Calculated properties

compound; space group; system; functional; remark; result; measured
MnHfN2; Pna21; -; HSE06 hybrid DFT; -; "maximum local magnetic moment 4.00 μB; spontaneous magnetization 0.00 T; magnetic energy difference ΔE = E_other − EFM (lowest-energy other order) -118 meV per magnetic atom"; -
inverse spinel dimagnesium titanate; Imma, No. 74; -; r2SCAN meta-GGA; -; "density ρ 3.56 g/cc; E_compound − E_competing phases 26 meV per atom; cohesive energy Ec 5.92 eV atom⁻¹"; Mg2TiO4 (Fd-3m): density = 3.52 g/cm³ (293 K)
niobium aluminum antimonide NbAlSb; P4/nmm, No. 129; -; r2SCAN meta-GGA; -; "density ρ 6.80 g/cc; E_compound − E_competing phases 142 meV per atom; cohesive energy Ec 4.45 eV atom⁻¹; Fermi-level density of states 0.49 per eV per atom"; -
W3MoN6; P21; (001) surface; r2SCAN meta-GGA; -; specific surface energy 1.69 J/m2; -
AgBi2NbTe2O10; P-1; -; HSE06 hybrid DFT; -; atomic volume 15.4 Å³ per atom; -
AsOPrZn; P4/nmm, No. 129; -; HSE06 hybrid DFT; 4f levels left out; computed Eg 1.52 eV; band gap = 1.9 eV (optical)
NaBi15O8F32; P1; -; r²SCAN+rVV10; -; formation energy -2.35 eV atom⁻¹; -
Ni3Os2Al6; Immm; (001) surface, no spin; r2SCAN meta-GGA; -; specific surface energy 2.09 J/m2; -